When Zn10SSe8Te (Cm) (-3% biaxial strain in the (001) plane, other dimensions held) is calculated with PBE0@PBE, the theoretical lowest direct bandgap is 2.815 eV.
We ran DFT (LDA) on HgZn2S3 (P3m1) (+1% biaxial strain in the (0001) plane, other dimensions held) and found that its theoretical lowest direct bandgap is 0.400 eV.
When BiNa₃O₄ (Cmmm) (-0.8% biaxial strain in the (001) plane) is calculated with HSE06@PBE, the theoretical lowest direct bandgap is 2.463 eV. As measured, unstrained BiNa3O4 (monoclinic, P2/c) has a band gap of 2.61 eV (powder).
We ran HSE06@PBE on ordered In₀.₅Al₀.₅P₀.₅Sb₀.₃₇₅As₀.₁₂₅ (R3m) and found that its theoretical lowest direct bandgap is 0.792 eV.